iron cobalt germanide Fe6CoGe (P4/mmm, No. 123) by r2SCAN => shear modulus G 71 GPa, modulus of elasticity in tension 187 GPa
scandium gallium aluminum arsenide ScGa15Al16As32 (I-42m, No. 121) by r2SCANh => net magnetization 0.00 Bohr magnetons per atom
As2SSc6 (C2/m, No. 12) by r2SCAN (remark: the magnetic order is undecided) => net magnetization 0.00 Bohr magnetons per atom
Sm2CoGa8 intermetallic (P4/mmm, No. 123), (100) facet, non-spin-polarized by r2SCAN => surface energy γ 1.03 J/m²
rubidium europium fluoride Rb2EuF5 (Pnma, No. 62) by r2SCAN => shear modulus G 19 GPa, modulus of elasticity in tension 48 GPa
AlAs8B15P8 (C2, No. 5) by r2SCANh => computed Eg (with SOC) 1.60 eV, crystal density 4.11 g/cm^3, decomposition energy ΔEd (compound minus competing phases) 90 meV per atom
ZnWO4 (P2/c) by r2SCAN+U, scaled to measurement => r2SCAN+U-derived photon energy of Mn(II) emission 1.68 eV
bismuth scandium telluride BiScTe3 (R3m, No. 160) by r2SCAN+rVV10 => effective mass of electrons 1.15 m0
CrDyO4 zircon by HSE06 => atomic volume 13.1 Å³ per atom; vs lab value: volume = 13.34 Å³/atom (diffraction)
hafnium nickel silicide HfNi6Si4 (R-3m, No. 166), (01-12) facet by r2SCAN => WF 4.54 eV
InAsO3 (Pnma) by DD-RSH-CAM with spin-orbit coupling => computed Eg 4.09 eV
yttrium rhodium hafnium oxide Y16RhHf15O56 (R-3m, No. 166) by r2SCAN => crystal density 7.45 g/cm^3, decomposition energy ΔEd (compound minus competing phases) 37 meV per atom, cohesive energy per atom 7.44 eV atom⁻¹
Ge3Si (P-4m2), Ga on Si's site by the study of a defect (r2SCAN, against HSE06's band edges) => energy of formation of the defect with the Fermi energy at the gap centre, in the growth limit that favours it -0.15 eV
Hf2Pb (I4/mcm) by r2SCAN => formation energy per atom -0.03 eV atom⁻¹
Ag2CdGeTe3Se (Cm) by HSE06+D3 => atomic volume 29.1 Å³ per atom
sodium scandium hafnium oxide NaScHfO4 (Pmc21, No. 26) by r2SCAN+rVV10 => net magnetization 0.00 Bohr magnetons per atom
platinum cadmium silicide PtCdSi (P4/nmm, No. 129) by r2SCAN => atomic volume 18.5 Å³ per atom
strontium hafnium nitride SrHf4N6 (C2/m, No. 12) by r2SCAN => net magnetization 0.00 Bohr magnetons per atom
scandium bismuth sulfide Sc3Bi2S (Immm, No. 71) by r2SCAN => net magnetization 0.00 Bohr magnetons per atom
τ-B6Co23 by r2SCAN => net magnetization 1.19 Bohr magnetons per atom
Sc2CuGa8 (P4/mmm) by BEEF-vdW => crystal density 6.05 g/cm^3, decomposition energy ΔEd (compound minus competing phases) 18 meV per atom, DOS(EF) 0.36 per eV per atom
double perovskite Cl6Cs2NaSc (Fm-3m, No. 225) by r2SCAN+rVV10 => net magnetization 0.00 Bohr magnetons per atom
LiAg7 intermetallic (P4/mmm, No. 123) by r2SCAN => B0 88 GPa
MgPdIn intermetallic (F-43m, No. 216), (111) facet by r2SCAN (remark: on the Mg side of (111), O next to Mg, H to Pd) => dissociation barrier of adsorbed H2O (r2SCAN) 0.62 eV, energy of the H2O dissociation transition state with the r2SCAN functional -0.135 eV, dissociative chemisorption energy of H2O with fragments on neighbouring sites at the r²SCAN level -0.91 eV
palladium technetium selenide Pd15TcSe32 (P-1, No. 2) by r2SCAN => atomic volume 20.8 Å³ per atom
BaGdCl5 (C2/c) by r2SCAN+U, at the excited state's structure => depth of the Ce³⁺ 5d level below the conduction band minimum 0.65 eV
magnesium tin oxide MgSn2O3 (Pnma, No. 62) by HSEsol => net magnetization 0.00 Bohr magnetons per atom
hafnium zirconium nitride Hf5Zr2N2 (C2/m, No. 12), (20-3) facet by r2SCAN => WF 3.60 eV
barium aluminum antimonide Ba3AlSb3 (Cmce, No. 64) by r2SCAN => r2SCAN electronic dielectric constant 9.30
BaPt3In2 intermetallic (P6/mmm, No. 191), (21-32) facet by r2SCAN => WF 3.60 eV
CdCu2S3SeSi (Cm, No. 8) by r2SCAN+rVV10 => shear modulus G 29 GPa, modulus of elasticity in tension 78 GPa
Ag2AlBS4 (I-4) by r2SCAN => r2SCAN electronic dielectric constant 6.06